Computed values

| Compound | Symmetry | System | Method | Result | expt. |
|---|---|---|---|---|---|
| CoCu$_{2}$Ti | #99 | - | PET-OMat-S (machine-learned potential) | C44 67.77 GPa; ν$_{VRH}$ 0.403 | - |
| Ba2ZrPbO6 | P4/mmm | - | SevenNet-l3i5+D3(BJ) (machine-learned potential) | C44 66.99 GPa | - |
| W$_{2}$MoCrN$_{4}$ | #164 | - | SevenNet-0 (machine-learned potential) | C44 25.87 GPa; ν$_{VRH}$ 0.416; polycrystalline longitudinal sound velocity 6.311 km s⁻¹; polycrystalline shear wave velocity 2.394 km s⁻¹; elastic Debye temperature θ$_{D}$ 376.3 K | - |
| MgCdCa$_{8}$Se$_{10}$ | #156 | - | MACE-MPA-0 (machine-learned potential) | C44 20.38 GPa; ν$_{VRH}$ 0.352; polycrystalline longitudinal sound velocity 4.204 km s⁻¹; polycrystalline shear wave velocity 2.011 km s⁻¹; elastic Debye temperature θ$_{D}$ 213.4 K | - |
| ordered MgS$_{0.8}$Se$_{0.2}$ | #160 | - | PET-MAD-S 1.6 (machine-learned potential) | C44 17.36 GPa; ν$_{VRH}$ 0.337; polycrystalline longitudinal sound velocity 5.944 km s⁻¹; polycrystalline shear wave velocity 2.944 km s⁻¹; elastic Debye temperature θ$_{D}$ 344.0 K | - |
| HfZr$_{2}$N$_{3}$ | #164 | - | PET-MAD-S 1.6 (machine-learned potential) | C44 170.4 GPa; ν$_{VRH}$ 0.243; polycrystalline longitudinal sound velocity 6.448 km s⁻¹; polycrystalline shear wave velocity 3.756 km s⁻¹; elastic Debye temperature θ$_{D}$ 541.9 K | - |
| HgHfCO | #156 | - | MACE-MPA-0 (machine-learned potential) | C44 20.87 GPa; ν$_{VRH}$ 0.384; polycrystalline longitudinal sound velocity 3.957 km s⁻¹; polycrystalline shear wave velocity 1.719 km s⁻¹; elastic Debye temperature θ$_{D}$ 226.1 K | - |
| Sn2SbBr | P-6m2 | - | PBEsol | C44 21.01 GPa; ν$_{VRH}$ 0.324; polycrystalline longitudinal sound velocity 3.151 km s⁻¹; polycrystalline shear wave velocity 1.609 km s⁻¹; elastic Debye temperature θ$_{D}$ 171.2 K | - |
| Co$_{2}$NiAl | #187 | - | MACE-MPA-0 (machine-learned potential) | C44 73.93 GPa; ν$_{VRH}$ 0.302; polycrystalline longitudinal sound velocity 6.213 km s⁻¹; polycrystalline shear wave velocity 3.311 km s⁻¹; elastic Debye temperature θ$_{D}$ 486.4 K | - |
| cassiterite (SnO$_{2}$) | - | rutile-type starting structure | MACE-MPA-0 (machine-learned potential) | C44 86.02 GPa | C44 = 103.1 GPa (single crystal, 300 K) |
| PtIr$_{3}$Sn$_{4}$ | #146 | - | PET-OMat-S (machine-learned potential) | C44 39.77 GPa | - |
| Mn$_{6}$InGeC$_{2}$ | #123 | - | MACE-MPA-0 (machine-learned potential) | C44 69.56 GPa | - |
| W$_{2}$NbCN$_{2}$ | #156 | - | PET-OMAD-S (machine-learned potential) | C44 162.1 GPa; ν$_{VRH}$ 0.277; polycrystalline longitudinal sound velocity 6.558 km s⁻¹; polycrystalline shear wave velocity 3.643 km s⁻¹; elastic Debye temperature θ$_{D}$ 553.4 K | - |
| Hf$_{2}$NP | #166 | - | PET-OMat-S (machine-learned potential) | C44 140.3 GPa; ν$_{VRH}$ 0.252; polycrystalline longitudinal sound velocity 5.409 km s⁻¹; polycrystalline shear wave velocity 3.116 km s⁻¹; elastic Debye temperature θ$_{D}$ 420.7 K | - |
| Ga$_{2}$AlSb$_{3}$ | #156 | - | PET-OMAD-S+D3(BJ) (machine-learned potential) | C44 23.38 GPa | - |
| Ba$_{2}$ZrTaO$_{6}$ | #123 | - | MACE-MPA-0 (machine-learned potential) | C44 65.85 GPa; ν$_{VRH}$ 0.284; polycrystalline longitudinal sound velocity 5.877 km s⁻¹; polycrystalline shear wave velocity 3.229 km s⁻¹; elastic Debye temperature θ$_{D}$ 436.8 K | - |